How well do first-principles methods describe Sr3Ta6Si4O26 (P-62m)?

Volume. Calculations give 13.45 Å³/atom with r²SCANh, 13.61 Å³/atom with HSE06 and 13.52 Å³/atom with r2SCAN. Measurements give 13.47 Å³/atom (diffraction).